rock salt zirconium nitride (No. 225), +0.8% biaxial strain parallel to (001) by WC -> volume per atom 12.1 A^3/atom; vs measured: unstrained ZrN (Fm-3m): volume 11.99 Å³/atom (diffraction)
GeSSe (P3m1), +1% uniaxial strain along [1-100] by PBE+D3 -> volume per atom 21.7 A^3/atom
rhombohedral PbBi2S2Te2 (No. 160) by rev-vdW-DF2 -> volume per atom 29.5 A^3/atom
FePtNi (P3m1) by PET-OMat-S (machine-learned potential) -> volume per atom 13.1 A^3/atom
Pt3Zn5 (Pmm2), -0.75% biaxial strain in the (001) plane by DFT-PBE -> volume per atom 14.7 A^3/atom
rhombohedral RuCo3GeSi3 (No. 146) by DFT-PBE -> volume per atom 11.9 A^3/atom
hexagonal MoN (molybdenum mononitride) (No. 194), uniaxial [0001] strain of +1.6% by DFT-PBEsol -> volume per atom 9.9 A^3/atom; vs measured: unstrained MoN (P63mc): volume 10.01 Å³/atom (diffraction)
SiO2 (I41/amd) by SevenNet-l3i5 (machine-learned potential) -> volume per atom 8.8 A^3/atom; vs measured: SiO2 (P3121): volume 12.58 Å³/atom (diffraction)
Al4As3P (P3m1) by AM05 -> volume per atom 22.4 A^3/atom
monoclinic Ge2Si5C5 (No. 8), pressurized to 8 GPa by DFT (LDA) -> volume per atom 11.9 A^3/atom
rhombohedral Ni4GeSi3 (No. 146) by DFT-PBEsol -> volume per atom 11.6 A^3/atom
monoclinic Ir4GeSi3 (No. 6) by PET-OMat-S (machine-learned potential) -> volume per atom 14.9 A^3/atom
zinc blende gallium nitride, uniaxial [111] strain of +1.5% by DFT (LDA) -> volume per atom 11.6 A^3/atom; vs measured: unstrained GaN (P63mc): volume 11.52 Å³/atom (diffraction)
orthorhombic Sn8S2Se3Te3 (No. 25), +2% biaxial strain parallel to (010) by SevenNet-0 (machine-learned potential) -> volume per atom 30.5 A^3/atom
B1 rubidium bromide, pressurized to 1 GPa by PET-MAD-S 1.6 (machine-learned potential) -> volume per atom 39.0 A^3/atom; vs measured: RbBr (Fm-3m) at ambient pressure: volume 40.65 Å³/atom (diffraction)
hexagonal NbMo2N3 (No. 194) by DFT-PBEsol -> volume per atom 10.0 A^3/atom
Ca2Bi (I4/mmm) by PBE+D4 -> volume per atom 32.6 A^3/atom; vs measured: volume 30.71 Å³/atom (diffraction)
tetragonal Sr2AlNbO6 (strontium aluminum niobate) (No. 123), uniaxial [100] strain of +0.75% by PET-OMAD-S (machine-learned potential) -> volume per atom 12.0 A^3/atom
monoclinic AlCl3 (aluminum chloride) (No. 12), +2.4% biaxial strain parallel to (001) by PET-MAD-S 1.6+D3(BJ) (machine-learned potential) -> volume per atom 23.0 A^3/atom; vs measured: unstrained AlCl3 (C2/m): volume 22.09 Å³/atom (diffraction)
C16 Zr2Rh, -1.5% biaxial strain parallel to (001) by DFT-PBEsol -> volume per atom 18.9 A^3/atom
monoclinic SnSi2Ge3 (No. 8), Imm2 atomic arrangement by revPBE -> volume per atom 24.7 A^3/atom
hexagonal TaMoS4 (No. 187) by r²SCAN+D3(BJ)-ATM -> volume per atom 18.9 A^3/atom
DyTaO4 (P2/c) by DFT-PBE -> volume per atom 12.7 A^3/atom; vs measured: volume 12.36 Å³/atom (diffraction)
monoclinic SrZrC4 (No. 12) by PET-OMat-S (machine-learned potential) -> volume per atom 14.2 A^3/atom